Calculated properties

PBE predicts that PtNi3GeSi3 (space group No. 6) (at 3 GPa) has a volume of 13 Å^3/atom. PBEsol predicts that La2VMoN4 (space group No. 187) has a volume of 12 Å^3/atom. SevenNet-l3i5 (machine-learned potential) predicts that CrFeHgZn (space group P4mm) (at 8 GPa) (remark: not the ground state; doubtful: it relaxed to a cell whose proportions differ from the given one's by over 8%) has a volume of 14 Å^3/atom. PBE gives SrLi (space group No. 221) a volume of 38 Å^3/atom. MACE-MPA-0 (machine-learned potential) predicts that Ni (+0.8% axial strain in the [001] direction) has a volume of 11 Å^3/atom. In experiments on unstrained Ni (Fm-3m), the volume is 10.94 Å³/atom (293 K, diffraction). SevenNet-0 (machine-learned potential) predicts that alpha-V2O5 (remark: doubtful: it relaxed to a cell whose proportions differ from the given one's by over 8%) has a volume of 14 Å^3/atom. In experiments on it, the volume is 12.91 Å³/atom (diffraction). PBEsol gives SnWO5 (space group Pm) (+2.4% uniaxial strain along [001]) a volume of 14 Å^3/atom. PET-OMat-S (machine-learned potential) predicts that TaW3Si8 (space group No. 71) has a volume of 14 Å^3/atom. PBEsol predicts that BAl5N6 (space group No. 156) has a volume of 10 Å^3/atom. PET-MAD-S 1.6+D3(BJ) (machine-learned potential) predicts that WSSe (space group No. 187) ((0001) in-plane biaxial strain of +0.8%) has a volume of 20 Å^3/atom. AM05 predicts that Ga2NP (space group P3m1) has a volume of 16 Å^3/atom. Stillinger-Weber (force field) predicts that zinc-blende HgSe ((111) in-plane biaxial strain of -2.4%) has a volume of 27 Å^3/atom. Measurements on unstrained HgSe (F-43m) find a volume of 28.07 Å³/atom (diffraction). PBEsol gives Ta2NbN3 (space group No. 143) (-2.4% axial strain in the [11-20] direction) a volume of 11 Å^3/atom. revTPSS predicts that B2AsSb (space group No. 115) has a volume of 16 Å^3/atom. PBE+D3 gives trigonal Se (space group P3221) a volume of 26 Å^3/atom. Measurements on Se (P3221) find a volume of 26.10 Å³/atom (diffraction). PBEsol gives SrMn2As2 (space group No. 164) (remark: not the ground state) a volume of 20 Å^3/atom.